Simulation summary

Compound; Space group; Case; Theory; Remark; Result; lab value
Mo3CrN4; P-3m1; -; DFT-r2SCAN; doubtful; D(E) averaged from about 0.4 eV below to about 0.4 eV above E_F 0.485 states/eV per atom; -
(110) vacancy-ordered double perovskite cesium hexabromoplatinate surface; -; 3.8 Å thick; DFT-r2SCAN; -; "average nearest-neighbor distance ⟨d_NN⟩ 2.742 Å; geometric slab thickness excluding atomic radii 3.564 Å; shortest interatomic distance d_min 2.495 Å"; -
ordered In0.75Ga0.25Se0.75S0.25; Pm; ultrathin sheet, 2 ML; PBE0@PBE; -; theoretical direct gap E_g,dir 2.474 eV; -
Ba2Bi2O2Se3; C2/m; -; SevenNet-l3i5 (machine-learned potential); -; ΔH_f -1.5 eV atom⁻¹; -
(001) WGeSi surface; Cmcm; 11.5 Å thick; DFT-PBE; -; E_vac − E_F 4.3 eV; -
ordered Hf0.5Zr0.5S2; I-4m2; -; DFT-r2SCAN; -; V/N 24 Å3/atom; -
WMoC; R3m; -; PET-OMat-S (machine-learned potential); -; lowest zone-center optical phonon frequency (negative if imaginary) 122.0 cm⁻¹; -
Ga5As4Sb; Cm; (010) surface, 8.1 Å film; HSE06@PBE; -; theoretical electronic band gap 1.5 eV; -
ordered Sn0.25Si0.5Ge0.25O2; P-1; -; DFT (LDA); -; hole effective mass (harmonic mean over directions) 1.346 m0; -
TiSiC2; P3m1; As_{C} (site 6 of 6), 1/18 substitution; DFT-PBEsol; -; substitution energy 1.0 eV; -
LuAu2In; Fm-3m; neutral Lu-on-In antisite, 32-atom cell, from the pure elements; MACE-MPA-0 (machine-learned potential); -; E_form -0.7 eV; -
(110) B1 aluminum nitride surface; -; 8.6 Å thick; DFT-PBE; -; surface formation energy 3.3 J m⁻²; -
magnesium cadmium zinc oxide Mg2CdZn3O6; R3; -; DFT-PBEsol; -; energy relative to the composition-weighted average of MgZnO2 and CdZnO2 in their P3m1 forms -5.098 meV per atom; -
marcasite-type nickel diantimonide; -; -; DFT-r2SCAN; -; V/N 21 Å3/atom; volume = 19.00 Å³/atom (diffraction)
lithium aluminum tantalum oxide Li4AlTaO6; Amm2; -; DFT-PBEsol; without LO-TO splitting; ω_max(Γ) 835 cm⁻¹; -
(110) rock-salt titanium monocarbide surface; -; 9.2 Å thick; DFT (LDA); -; E_vac − E_F 4.1 eV; work function = 3.7 eV ((110) face)